Calculated properties

When Si3CGe2 in I-4m2 is calculated with PBE+D3(BJ), the density of states within about 0.4 eV of the Fermi level is 0.096 states/eV per atom.
When InAlN2 in #26 is calculated with HSE06@PBE, the calculated widest gap near the Fermi level is 2.313 eV and the calculated gap between filled and empty levels is 2.313 eV. When Al0.5In0.5N (alloy, wurtzite, P63mc) is measured, the optical gap is 2.56 eV (film, sputtered on sapphire, degenerate n-type 10^20-10^21 cm-3, Burstein-Moss shifted).
When CoCuAl(1 1 0) in #216 (9.8 Å thick film) is calculated with PBEsol, the density of states within about 0.2 eV of the Fermi level is 1.025 states/eV per atom, the spin polarisation near the Fermi level is -42.46 % and the largest spin moment on one atom is 1.179 μB.
When the (010) surface of Ta2NbC3 in Immm (6.7 Å film) is calculated with PET-OMat-S (machine-learned potential), the surface energy is 1.21 J/m².
We ran PBE on Zn_In⁰ in Ag6ZnIn in #123 (32 atoms per supercell) and found that its density of states within about 0.4 eV of the Fermi level is 0.300 states/eV per atom.
When FeCoNi in #44 is calculated with MACE-MPA-0 (machine-learned potential), the shear modulus (Hill average) is 72.19 GPa, the Young's modulus (Hill average) is 190.0 GPa, the Poisson's ratio (Hill average) is 0.316, the longitudinal speed of sound in a polycrystal is 5.610 km/s, the transverse speed of sound in a polycrystal is 2.910 km/s and the elastic Debye temperature is 432.6 K. When FeCoNi (alloy, Fm-3m) is measured, the shear modulus is 65 GPa (isotropic average from single-crystal sound velocities), the Young's modulus is 174 GPa (isotropic average from single-crystal sound velocities) and the Poisson's ratio is 0.34 (isotropic average from single-crystal sound velocities).
When antimony sulfide iodide in #62 is calculated with LDA, the mean electron mass is 0.31 electron masses.
When the (010) surface of W3MoSi8 in Cmmm (11.8 Å film) is calculated with PBE, the surface energy is 2.45 J/m².